DFT results

compound & space group & case & theory & result & lab value \\
\hline
Na$_2$PtSe$_2$ & Cmc2$_1$ & - & r2SCAN & volume 23 Å³/atom & - \\
As$_2$O$_2$S & P2$_1$2$_1$2 & - & r²SCAN+rVV10 & energy of formation -0.9 eV/atom & - \\
ReO3-type CaHfF$_6$ & - & - & r2SCAN & energy of formation -4.1 eV/atom & - \\
LiMgPtGe & F-43m & - & r2SCAN & net moment 0.0 μB/atom & - \\
Hf$_5$CuSb$_3$ & P6$_3$/mcm & - & r²SCAN+rVV10 & density 12.29 g/cm³; energy above competing phases -28 meV/atom; cohesive energy 5.68 eV/atom; states at Fermi level 0.41 per eV per atom & - \\
SnBrF & Pnma & - & HSE06 & theoretical least direct gap 3.42 eV & - \\
alpha-CsPbI$_3$ & - & - & r²SCAN+rVV10 & mean electron mass 0.21 m_e & - \\
BiGaO$_3$ & Pc & - & r2SCAN & static permittivity 16 & - \\
ScAlSi & Cmcm & - & r2SCAN & volume 17 Å³/atom & - \\
SrAl$_2$O(BO$_3$)$_2$ & R-3c & - & r²SCAN+rVV10 & volume 14 Å³/atom & volume 13.76 Å³/atom (diffraction) \\
Na$_4$AuCd & I422 & wavelength: 633, thickness: 10 & PBEsol, from the optical spectrum & plasma energy of the free electrons 5.79 eV & - \\
LiPtTe & F-43m & - & r2SCAN & phonon-limited resistivity at 300 K 22 μΩ cm & - \\